First-principles data

Compound & Space group & Case & lab value & Functional & Result \\
\hline
Al$_{2}$Ga$_{2}$N$_{3}$Sb & #8 & - & - & DFT (LDA) & N(E) within ~0.2 eV of E$_{F}$ 0.175 states/eV per atom \\
ZnSn$_{2}$PbTe$_{4}$ & #99 & - & - & DFT-r2SCAN & N(E) within ~0.2 eV of E$_{F}$ 0.134 states/eV per atom \\
B2 NiTi & Pm-3m & at 16 GPa & - & HSE03 & N(E) within ~0.2 eV of E$_{F}$ 0.826 states/eV per atom; ⟨v$_{F}$⟩ 5.123 10⁵ m/s \\
Hf$_{5}$Te$_{4}$ & #87 & +0.5% biaxial strain in the (001) plane & - & BLYP & N(E) within ~0.2 eV of E$_{F}$ 0.568 states/eV per atom \\
Rh$_{2}$FeGe & #225 & - & - & DFT-r2SCAN & N(E) within ~0.2 eV of E$_{F}$ 1.100 states/eV per atom; ⟨v$_{F}$⟩ 2.152 10⁵ m/s; spin polarization near E$_{F}$ -56.44 %; maximum atom-resolved spin moment 3.239 μ_B \\
B20 manganese monogermanide & - & -3% uniaxial strain along [001] & unstrained MnGe (B20, P213): ordered moment 1.81 μB (for Mn, neutron powder diffraction) & DFT-PBEsol & N(E) within ~0.2 eV of E$_{F}$ 0.761 states/eV per atom; spin polarization near E$_{F}$ 11.11 %; maximum atom-resolved spin moment 1.885 μ_B; E$_{strain}$ 9.635 meV/atom; uniaxial stress (tension positive) -7.971 GPa \\
Pt$_{7}$CoSi$_{2}$ & #139 & - & - & DFT (LDA) & N(E) within ~0.2 eV of E$_{F}$ 0.847 states/eV per atom; spin polarization near E$_{F}$ -54.39 %; maximum atom-resolved spin moment 2.083 μ_B \\
Ag$_{2}$CaSi$_{2}$ & #139 & -2.4% biaxial strain in the (100) plane & - & OFR2 & N(E) within ~0.2 eV of E$_{F}$ 0.276 states/eV per atom \\